Simulation summary

1. Pd3Si2 (space group R-3m): DFT (r2SCAN) calculated density 8.707 g/cm3, nearest-neighbor distance averaged over all atoms 2.468 Å, lattice parameter along the a axis 2.894 Å, c-axis length 29.61 Å, average of the 12 shortest interatomic distances from the Pd site 2.769 Å
2. Sb2Se5 (space group Fdd2): DFT-PBEsol calculated density 3.946 g/cm3, nearest-neighbor distance averaged over all atoms 2.499 Å, lattice parameter along the a axis 13.34 Å, length of lattice vector b 30.08 Å, c-axis length 5.357 Å, average of the 3 shortest interatomic distances from the Sb site 2.634 Å
3. ordered In0.75Ga0.25Te0.5Se0.5 (space group Cm): DFT (LDA) formation energy from the elements -0.39 eV/atom
4. antiperovskite Sr3NSb, -3% biaxial strain in the (001) plane: DFT (r2SCAN) calculated density 4.958 g/cm3, nearest-neighbor distance averaged over all atoms 2.750 Å, minimum first-shell distance around Sb 3.563 Å, maximum first-shell bond length around antimony 3.641 Å, strain perpendicular to the (001) plane 1.222 %
5. Pt5V (space group P4/mmm): hybrid DFT (HSE06) lowest zone-centre optic mode frequency (negative when imaginary) 48.04 1/cm
6. La2O2Te (space group I4/mmm): DFT-PBEsol volume per atom 21.6 A^3/atom [experimental value: volume = 22.26 Å³/atom (diffraction)]
7. GaPt2Mg (space group I4/mmm): TPSS formation energy from the elements -0.75 eV/atom
8. ZrHfY (space group P3m1): DFT-PBEsol DOS near E_F (about ±0.2 eV) 1.516 states/eV per atom, mean carrier speed at the Fermi energy 2.926 10⁵ m/s, arithmetic mean of the Voigt and Reuss shear moduli 29.91 GPa, E_VRH 78.85 GPa, c11 120.7 GPa, c12 60.10 GPa